Computed values

When the (010) face of MgBi2O4 (space group #12) (slab thickness = 5.0 Å) is calculated with HSEsol, the calculated direct band gap is 2.729 eV.
We ran HISS+SOC on the (11-20) face of SrIn2SnO6 (space group #148) (slab thickness = 8.3 Å) and found that its calculated direct band gap is 4.050 eV.
We ran hybrid DFT (HSE06) on Pb3SeTe2 (space group #71) and found that its calculated direct band gap is 0.967 eV.
We ran HISS on Cs2SnCl6 (space group #164) and found that its calculated direct band gap is 4.827 eV. Measurements on Cs2SnCl6 (vacancy-ordered double perovskite, Fm-3m) find a band gap of 3.9 eV.
When the (11-20) face of Ca3STe2 (space group #164) (slab thickness = 4.3 Å) is calculated with hybrid DFT (HSE06), the calculated direct band gap is 3.107 eV.
When the (100) face of Sr2TeH2 (space group #139) (slab thickness = 8.2 Å) is calculated with optB88-vdW, the calculated direct band gap is 1.241 eV.
When the (010) face of MgSbSe2I (space group #12) (slab thickness = 8.1 Å) is calculated with hybrid DFT (HSE06), the calculated direct band gap is 2.338 eV.
When AlSnO3 (space group P-31m) is calculated with hybrid DFT (HSE06), the calculated direct band gap is 3.536 eV.
We ran HISS+SOC on the (010) surface of RbSiH3 (space group P21/m) (13.4 Å film) and found that its calculated direct band gap is 3.429 eV.
We ran HISS on the (100) face of MgTl2SiTe4 (space group #121) (slab thickness = 4.2 Å) and found that its calculated direct band gap is 1.538 eV.
We ran DFT (PBEsol) on the (010) surface of CdZn3S2Se2 (space group Cm) (5.9 Å film) and found that its calculated direct band gap is 1.978 eV.
When the (100) face of Cs2PbCl2Br2 (space group #139) (slab thickness = 11.2 Å) is calculated with HISS, the calculated direct band gap is 4.326 eV.
We ran hybrid DFT (HSE06) on RbLiO (space group #62) and found that its calculated direct band gap is 3.977 eV.
When Tl4ZrSe4 (space group C2/m) is calculated with hybrid DFT (HSE06), the calculated direct band gap is 1.459 eV.
When the (010) face of MgSn5Te6 (space group #12) (slab thickness = 19.8 Å) is calculated with HISS, the calculated direct band gap is 0.760 eV.
We ran hybrid DFT (HSE06) on the (100) face of Sr2In2O5 (space group #12) (slab thickness = 4.8 Å) and found that its calculated direct band gap is 3.010 eV.
When the (11-20) surface of Ca2SnTe3 (space group P-3m1) (4.5 Å film) is calculated with HISS, the calculated direct band gap is 2.921 eV.
We ran HISS+SOC on the (11-20) face of Sr3NBi (space group #194) (slab thickness = 10.9 Å) (remark: doubtful: the gap is so narrow that the bands may be crossed or inverted) and found that its calculated direct band gap is 0.100 eV. In the lab, bulk Sr3NBi (Pm-3m) shows a band gap of 0.89 eV (powder, diffuse reflectance).
We ran hybrid DFT (HSE06) on the (10-10) face of Ag3AuSe2 (space group #155) (slab thickness = 4.2 Å) and found that its calculated direct band gap is 2.219 eV. Experimentally, bulk Ag3AuSe2 (I4132) has a band gap of 0.9 eV (powder, diffuse reflectance).
When a sheet of HfZrS4 (space group C2/c) (1 layer) is calculated with r2SCAN+D3(BJ), the calculated direct band gap is 1.584 eV.
We ran hybrid DFT (HSE06) on LaZnPS (space group #166) and found that its calculated direct band gap is 0.953 eV and its harmonic average of the effective mass of holes over crystal directions is 0.418 m_0.
We ran hybrid DFT (HSE06) on the (100) face of Cs2PdS2 (space group #36) (slab thickness = 7.4 Å) and found that its calculated direct band gap is 1.631 eV.
When TlTaSe3 (space group Pnma) is calculated with HISS, the calculated direct band gap is 1.154 eV.
When the (11-20) face of Sc2SiS (space group #166) (slab thickness = 3.7 Å) is calculated with hybrid DFT (HSE06), the calculated direct band gap is 0.898 eV.